DFT results

According to HSE06, rhombohedral Zn3Hg2Te5 [No. 160] has an energy of formation of -0.5 eV/atom. At the HSE06 level, the (100) surface of Ca2Pb [Pnma] (11.0 Å film) shows a computed band gap of 0.6 eV. In experiments on bulk Ca2Pb (Pnma), the band gap is 0.46 eV (temperature dependence of resistivity). According to LDA, the (11-20) surface of ZnInF6 [R-3] (7.9 Å film) has a density of states within about 0.2 eV of the Fermi level of 1.077 states/eV per atom. According to PET-OMat-S (machine-learned potential), Se_Ag in stannite AZTS (1 in 10) has a substitution energy of 1.7 eV. At the GW (G0W0@HSE06) level, Be_Zn in wurtzite zinc(II) sulfide (1 in 18) shows a computed widest gap near the Fermi level of 3.948 eV and a computed gap between filled and empty levels of 3.948 eV. Measurements on undoped ZnS (2H, P63mc) find a band gap of 3.91 eV (2 K, gap at Gamma). According to r2SCAN, Sb substituting for Te (site 1 of 2) in SrSn2Te3 [C2/m] (1 in 15) (remark: doubtful: the cells may differ in a second way, such as a distortion that only some of them made, so their differences needn't come from the stated change) has a lattice constant a of 8.015 Å, a lattice constant b of 13.84 Å, a lattice constant c of 4.575 Å, a mean distance from the doped site to its 6 nearest neighbours of 3.181 Å and a change in volume per atom of 0.840 %. According to HSE12, Na10Pd5S9O [P1] (far pair) has a computed widest gap near the Fermi level of 2.492 eV and a computed gap between filled and empty levels of 2.492 eV. According to PBEsol, monoclinic Tl3SeF [No. 11] has a volume of 27 Å³/atom. According to PET-OMat-S (machine-learned potential), monoclinic In5Zn2Zr4 [No. 10] has a volume of 21 Å³/atom. According to r2SCAN+SOC, a neutral Ar interstitial in Sr2Ir2GaSi [P4mm] (24-atom cell) has a density of states within about 0.4 eV of the Fermi level of 0.439 states/eV per atom. At the r2SCAN level, tetragonal AlCoIrTa [No. 99] shows a density of states within about 0.4 eV of the Fermi level of 0.582 states/eV per atom. At the HSE06 level, Al_Sn in cubic SnOsNbLi [No. 216] (25% Al) shows a computed widest gap near the Fermi level of 0.557 eV and a computed gap between filled and empty levels of 0.000 eV.